Calculated properties

PBEsol run on YLuH₂O₂S₂ [Pm], (001) biaxial strain, ε∥ = +2.4%, ε⊥ = 0 finished: theoretical band gap Eg = 2.64 eV
AK13 run on antiferrodistortive STO finished: theoretical band gap Eg = 2.36 eV; vs experimental value: band gap = 3.26 eV (perovskite, single crystal, 3 K, optical absorption)
r²SCAN run on TaW₂S₄Se₂ [P3m1] finished: theoretical band gap Eg = 0.00 eV
HSE06 run on ZrTaV₆ [Amm2], fixed ZrTaNb₆ cell finished: theoretical band gap Eg = 0.00 eV
r²SCAN run on Sc₆Mn₃AlGa₂C₃ [C2/m] finished: theoretical band gap Eg = 0.00 eV
PBEsol run on L11 PtCu [R3̄m], -0.8% biaxial strain parallel to (101̄0) finished: theoretical band gap Eg = 0.00 eV
rev-vdW-DF2 run on NaSnBr3 [P21] finished: theoretical band gap Eg = 2.28 eV
HSE06 run on Ga₃P₂As [Immm] finished: theoretical band gap Eg = 0.00 eV
PBEsol+DMFT run on V11Co [Immm] finished: theoretical band gap Eg = 0.00 eV
MS-PBEl run on SrCu₂O₄ [I4₁/a] finished: theoretical band gap Eg = 1.07 eV
LDA run on Ta6AlGa [Amm2] finished: theoretical band gap Eg = 0.00 eV
PBEsol+DMFT run on Tl₂MnF₄ [I4/mmm] finished: theoretical band gap Eg = 4.32 eV
HSE06 run on Ge₄SOTe₂ [Fmm2] finished: theoretical band gap Eg = 0.63 eV
PBEsol run on Mg₃Sn₃S₂Te₄ [P4mm] finished: theoretical band gap Eg = 0.00 eV
r²SCAN run on Sb₅BP₆ [C2/m] finished: theoretical band gap Eg = 0.00 eV
HSE06 run on Zr₂WTi₂C₅ [R3̄m], pressurized to 4 GPa finished: theoretical band gap Eg = 0.00 eV